zinc oxide (ZnO) in F4̄3m, No. 216 by PBEsol => Tr(κL)/3 at 300 K 53.51 W/m·K, direction-averaged lattice contribution to the thermal conductivity at 300 K with every element isotopically pure 60.03 W/m·K; vs experiment: ZnO (P63mc): thermal conductivity 60 W/(m K) (ceramic, 298 K, 0.5% porosity)
rubidium yttrium sulfide (RbYS₂) in R3̄m, No. 166, -3% biaxial strain in the (0001) plane by PBEsol => volume 25.3 Å3/atom; vs experiment: unstrained RbYS2 (R-3m): volume 26.95 Å³/atom (302 K, diffraction)
PdTi in P4/mmm by SevenNet-0 (machine-learned potential) => elastic stiffness c44 42.54 GPa, Poisson's ratio (Voigt–Reuss–Hill average) 0.441, speed of sound (longitudinal, polycrystalline) 4.599 km/s, isotropic aggregate VS 1.495 km/s, Debye temperature from elastic wave velocities 202.0 K
LiGa2 in Fm-3m by PBEsol => bulk modulus B 41 GPa